α-nickel molybdate (C2/m), +1.6% biaxial strain in the (100) plane | r²SCAN+rVV10 | maximum atom-resolved spin moment: 1.662 μB | E(ε) − E(0): 4.273 meV/atom | half-trace of the in-plane stress tensor (compression negative): 3.539 GPa; vs experimental value: unstrained NiMoO4 (C2/m): ordered moment = 1.45 μB (for Ni, 1.5 K, neutron powder diffraction)